{"compound": "tetragonal MgCN₂", "space_group": "I-42d", "method": "DFT-PBE", "magnetization M [μ_B/atom]": 0.00}
{"compound": "tetragonal Be₂Mn₂RbAs₃", "space_group": "P4mm", "method": "r2SCAN+rVV10", "ferromagnetic stabilization energy relative to the lowest competing magnetic order [meV per magnetic atom]": -446}
{"compound": "rhombohedral La₄As₃Te", "space_group": "R-3m", "system": "spin polarisation off", "method": "DFT (r2SCAN)", "crystal density [g/cm³]": 6.11, "E_coh [eV per atom]": 5.21, "density of states at the Fermi level [per eV per atom]": 0.28}
{"compound": "Li2Ra2AcN3", "space_group": "P3m1", "method": "rev-vdW-DF2", "magnetization M [μ_B/atom]": 0.00}
{"compound": "tetragonal Os₅NiNb₂", "space_group": "I4/mmm", "method": "DFT (r2SCAN)", "magnetization M [μ_B/atom]": 0.00}
{"compound": "Mn₃TeO₆-II", "method": "DFT (r2SCAN)", "heat of formation [eV per atom]": -1.66}
{"compound": "rhombohedral NaOCN", "space_group": "R3m", "method": "DFT-PBE", "calculated smallest direct gap [eV]": 4.59}
{"compound": "tetragonal Fe₂S₃", "space_group": "P-4", "method": "DFT (r2SCAN)", "largest local moment [Bohr magnetons]": 3.20, "saturation magnetization [T]": 0.00}
{"compound": "monoclinic RuLuCa₂O₆", "space_group": "P2₁/c", "method": "DFT (r2SCAN)", "calculated smallest direct gap [eV]": 1.32}
{"compound": "tetragonal TiCu₂Tl₂S₄", "space_group": "P4₂/mcm", "method": "hybrid DFT (HSE06)", "calculated smallest direct gap [eV]": 2.28}
{"compound": "tetragonal MnThLa₂O", "space_group": "P4/mmm", "method": "DFT (r2SCAN)", "largest local moment [Bohr magnetons]": 4.46, "saturation magnetization [T]": 0.00, "unsigned degree of spin polarisation at E_F [%]": 0.0, "ferromagnetic stabilization energy relative to the lowest competing magnetic order [meV per magnetic atom]": -13}
{"compound": "UGeTe", "space_group": "P4/nmm", "expt.": "UGeTe (UGeTe type, I4/mmm): ordered moment = 1.5 μB (for U)", "method": "DFT (r2SCAN)", "remark": "the magnetic order is undecided", "largest local moment [Bohr magnetons]": 2.20, "saturation magnetization [T]": 0.34, "unsigned degree of spin polarisation at E_F [%]": 76, "ferromagnetic stabilization energy relative to the lowest competing magnetic order [meV per magnetic atom]": 0.0}
{"compound": "monoclinic TcNb₄Eu₅O₂₀", "space_group": "C2/c", "method": "DFT (r2SCAN)", "remark": "the magnetic order is undecided", "largest local moment [Bohr magnetons]": 6.14, "saturation magnetization [T]": 0.95, "unsigned degree of spin polarisation at E_F [%]": 100}
{"compound": "tetragonal Na₂RbCsO₂", "space_group": "P4mm", "method": "hybrid DFT (HSE06)", "calculated energy gap [eV]": 3.59}
{"compound": "tetragonal CdCu₂I₄", "space_group": "I-42m", "method": "DFT-PBE", "magnetization M [μ_B/atom]": 0.00}
{"compound": "orthorhombic Al₂TeS₂", "space_group": "Cmc2₁", "method": "HSEsol", "mean atomic volume [Å³/atom]": 25.0}
{"compound": "KFeF4", "space_group": "Cmcm", "method": "DFT-PBE", "magnetization M [μ_B/atom]": 0.00}
{"compound": "rhombohedral ScYGe", "space_group": "R3m", "method": "DFT (r2SCAN)", "crystal density [g/cm³]": 4.18, "energy relative to the most stable decomposition products [meV per atom]": 362, "E_coh [eV per atom]": 4.50, "density of states at the Fermi level [per eV per atom]": 0.69}
{"compound": "ZrAs2S5", "space_group": "C2", "system": "no spin", "method": "vdW-DF-cx", "crystal density [g/cm³]": 3.74}
{"compound": "monoclinic VCo₂O₅", "space_group": "C2/c", "method": "r2SCAN+U", "heat of formation [eV per atom]": -1.70}
{"compound": "monoclinic Ta₂LuO₅N", "space_group": "C2", "method": "DFT-PBE", "mean atomic volume [Å³/atom]": 12.2}
{"compound": "hollandite-type MnO₂", "expt.": "MnO2 (P42/mnm): band gap = 0.26 eV (powder)", "method": "r2SCAN+rVV10", "calculated smallest direct gap [eV]": 1.61}
{"compound": "monoclinic Mn₇Sb₂S₁₀", "space_group": "C2", "method": "r2SCAN+rVV10", "largest local moment [Bohr magnetons]": 4.10, "saturation magnetization [T]": 0.00, "ferromagnetic stabilization energy relative to the lowest competing magnetic order [meV per magnetic atom]": -193}
{"compound": "LaBiFeAuO6", "space_group": "Pc", "method": "r2SCAN+U", "mean atomic volume [Å³/atom]": 13.7}
{"compound": "cubic AlBe₄YO₇", "space_group": "F-43m", "method": "DFT-PBE", "magnetization M [μ_B/atom]": 0.00}
{"compound": "trigonal PtBaRa₂Po₂", "space_group": "P-3m1", "method": "r2SCAN+rVV10", "mean atomic volume [Å³/atom]": 42.7}
{"compound": "monoclinic ordered Ba₀.₅Sr₀.₅S₂", "space_group": "C2", "method": "r2SCAN+rVV10", "mean atomic volume [Å³/atom]": 27.1}
{"compound": "KOsMoBr6", "space_group": "P3m1", "method": "DFT (r2SCAN)", "crystal density [g/cm³]": 4.56, "energy relative to the most stable decomposition products [meV per atom]": 177, "E_coh [eV per atom]": 3.20}
{"compound": "tetragonal PdCs₄Br₂", "space_group": "I-42d", "method": "r2SCAN+rVV10", "mean atomic volume [Å³/atom]": 42.2}
{"compound": "monoclinic MgB₄O₈H₂", "space_group": "P2", "method": "HSE06+D3", "mean atomic volume [Å³/atom]": 7.6}
{"compound": "rhombohedral Ir₂Co₂Fe", "space_group": "R-3m", "method": "DFT (r2SCAN)", "mean atomic volume [Å³/atom]": 12.6}
{"compound": "rhombohedral OsScMn₂O₆", "space_group": "R3", "method": "r2SCAN+U", "heat of formation [eV per atom]": -2.23}